DFT results

* tetragonal EuAl₄ in I4/mmm: r2SCAN meta-GGA (remark: the magnetic order is undecided) net spin moment 1.4 μ_B/atom [expt.: saturation moment per atom 1.36 μB (tetragonal BaAl4-type, single crystal, in a saturating field, 2 K, magnetisation versus field)]
* BaO in P4/nmm: r2SCAN+rVV10 net spin moment 0.0 μ_B/atom
* monoclinic PrCuS₂ in P2₁/c: r2SCAN meta-GGA (remark: 4f moments left out) net spin moment 0.0 μ_B/atom
* tetragonal Sr₃Al₂O₅Te in P4/mmm: r2SCAN meta-GGA net spin moment 0.0 μ_B/atom
* tetragonal Co₂IrPt₂ in I4/mmm: r2SCAN meta-GGA net spin moment 0.0 μ_B/atom
* Ca15LaHf15AsO48 in P1: r2SCAN meta-GGA net spin moment 0.0 μ_B/atom
* BaSrTi2O6 in Fm-3m: r2SCAN meta-GGA net spin moment 0.0 μ_B/atom
* tetragonal Ta₄Ni₁₇Te₄ in P4mm: r2SCAN meta-GGA net spin moment 0.0 μ_B/atom
* tetragonal YUO₄ in I4₁/amd: r2SCAN meta-GGA net spin moment 0.2 μ_B/atom
* tetragonal CaMgTe₂ in I-42d: HSE06+D3 net spin moment 0.0 μ_B/atom
* trigonal NaCaZnSiC₆ in P3m1: r2SCAN meta-GGA net spin moment 0.0 μ_B/atom
* triclinic Hg₅Cd₁₁P₃₂ in P1: r2SCAN+rVV10 net spin moment 0.0 μ_B/atom
* ThB4O8 in C2/c: HSE06 hybrid DFT net spin moment 0.0 μ_B/atom
* rhombohedral Cs₃Bi₂Cu₃O₆ in R-3m: r2SCAN+rVV10 net spin moment 0.0 μ_B/atom
* rhombohedral ZnInAsTe in R3m: r2SCANh net spin moment 0.0 μ_B/atom
* rhombohedral Y₂AgSiAs in R3m: r2SCAN meta-GGA net spin moment 0.0 μ_B/atom
* NaTa12Nb4W5TeSe in P4/nmm: r2SCAN meta-GGA net spin moment 0.0 μ_B/atom
* orthorhombic Ba₂MoO₅ in Pna2₁: r2SCAN meta-GGA net spin moment 0.0 μ_B/atom
* hexagonal WGa₂ in P6₂22: r2SCAN meta-GGA net spin moment 0.0 μ_B/atom
* monoclinic ZnAlSbTe in Cc: r2SCAN+rVV10 net spin moment 0.0 μ_B/atom
* monoclinic ScSbS₃ in P2₁/m: r2SCAN+rVV10 net spin moment 0.0 μ_B/atom
* rhombohedral KNi₃In₄ in R-3m: r2SCAN+rVV10 net spin moment 0.0 μ_B/atom
* orthorhombic CaZr₂O₅ in Cmcm: r2SCAN meta-GGA net spin moment 0.0 μ_B/atom
* orthorhombic lead lutetium tantalate in Pnma: r2SCAN+rVV10 net spin moment 0.0 μ_B/atom